First-principles data

Compound; Space group; System; lab value; Theory; Remark; Result
SiS2; Pa-3; -; -; DFT-r2SCAN; doubtful: it includes the strain energy of another functional's geometry; energy relative to the I-42d structure 560.8 meV/atom
TiNbAlC; P-3m1; ordered, space group P-3m1, 17% unlike pairs; -; LAK; doubtful: it includes the strain energy of another functional's geometry; formation energy -0.70 eV/atom
Zn5Se4Te; I-4m2; shear strain of +1.5% between the [110] and [001] directions; -; DFT-PBEsol; -; electron effective mass 0.09 m_e
HfTaNb2N4; P3m1; -; -; PET-MAD-S 1.6 (machine-learned potential); -; "shear modulus (Hill average) 184.2 GPa; Young's modulus (Hill average) 443.2 GPa; elastic constant C11 501.8 GPa; elastic constant C12 164.6 GPa; elastic constant C13 85.41 GPa; elastic constant C33 565.0 GPa"
AlB2-type ScB2; -; at 12 gigapascals; -; AM05; -; "density of states within about 0.2 eV of the Fermi level 0.302 states/eV per atom; mean Fermi velocity 6.180 10⁵ m/s"
NiCo3Si8; R-3m; at 4 gigapascals; -; DFT (LDA); -; density of states within about 0.4 eV of the Fermi level 0.265 states/eV per atom
cubic NaTaO3; Pm-3m; ε_biax = +3% in the (001) plane; unstrained NaTaO3 (perovskite, Pnma): band gap 4.0 eV (powder, diffuse reflectance); GW (G₀W₀@PBE); -; computed band gap 3.32 eV
Co2Pd2GeSi3; Pm; -; -; SevenNet-l3i5 (machine-learned potential); -; lowest optical phonon at the zone centre (negative if imaginary) 73.68 cm⁻¹
SrGe2SiS5; Cm; -; -; PET-OMat-S (machine-learned potential); -; lowest optical phonon at the zone centre (negative if imaginary) -286.8 cm⁻¹
Pt4GeSi3; Pm; using the Ni4GeSi3 cell parameters; -; r²SCAN+rVV10; -; density of states within about 0.2 eV of the Fermi level 0.178 states/eV per atom
Co2NiSi6; I4/mmm; uniaxial strain ∥ [110]: +1%; -; GFN1-xTB (tight binding); -; "energy relative to the unstrained cell 0.111 meV/atom; uniaxial stress, positive in tension 0.356 GPa"
spinel MnFe2O4; Fd-3m; -; ordered moment 4.6 μB (spinel, for Mn, 4.2 K, tetrahedral A site, neutron diffraction); optB86b-vdW+U; -; largest spin moment on one atom 4.372 μB
zircon-type ScPO4; I41/amd; -; -; DFT (LDA); doubtful; electron effective mass 2.38 m_e
MgHg3S4; Amm2; -; -; PET-MAD-S 1.6 (machine-learned potential); -; "shear modulus (Hill average) 13.85 GPa; Young's modulus (Hill average) 38.34 GPa"
CuCl; P4/nmm; -; CuCl (zincblende, F-43m): density 4.136 g/cm³; PBE+D3(BJ); -; "density 4.519 g/cm³; mean distance to the nearest neighbour 2.381 Å; lattice constant a 3.743 Å; lattice constant c 5.193 Å; mean distance from the Cl site to its 4 nearest neighbours 2.381 Å"
WMoTe4; P-6m2; -; -; r²SCAN+rVV10; without LO-TO splitting; highest zone-center phonon 291 cm-1
NaCl-type AlSb; -; -; -; DFT-PBEsol; -; "density of states within about 0.4 eV of the Fermi level 0.514 states/eV per atom; energy relative to the zinc blende structure 146.2 meV/atom"
InAl3AsBi3; Cm; ε_biax = -2.4% in the (001) plane; -; DFT-PBEsol; -; volume 30.0 Å³/atom
Mo2S3Se; -; sheet, isotropic in-plane strain of +1%; -; DFT-PBEsol; -; computed band gap 1.61 eV
Na2CaH2Cl2; P4/mmm; -; -; SevenNet-l3i5+D3(BJ) (machine-learned potential); -; volume 23.5 Å³/atom
LaSbAl2O6; R3; using the LaSbRu2O6 cell parameters; -; DFT-PBE; -; "mean distance to the nearest neighbour 2.050 Å; mean distance from the Al site to its 6 nearest neighbours 2.009 Å"
MgO; P42/mnm; -; "MgO (Fm-3m): Young's modulus 300 GPa (298 K); MgO (periclase, Fm-3m): shear modulus 131 GPa (298 K, VRH aggregate from single-crystal moduli)"; PET-MAD-S 1.6 (machine-learned potential); -; "shear modulus (Hill average) 41.81 GPa; Young's modulus (Hill average) 111.7 GPa; elastic constant C11 132.8 GPa; elastic constant C12 93.07 GPa; elastic constant C13 96.11 GPa; elastic constant C33 214.8 GPa"
FePb2; Pnnm; using the FeSb2 cell parameters; -; DFT-r2SCAN; -; "density of states within about 0.2 eV of the Fermi level 0.491 states/eV per atom; spin polarisation near the Fermi level -31.47 %; largest spin moment on one atom 1.774 μB"
MnNi; R-3m; -; -; DFT (LDA); doubtful; "density of states within about 0.2 eV of the Fermi level 1.570 states/eV per atom; mean Fermi velocity 2.896 10⁵ m/s"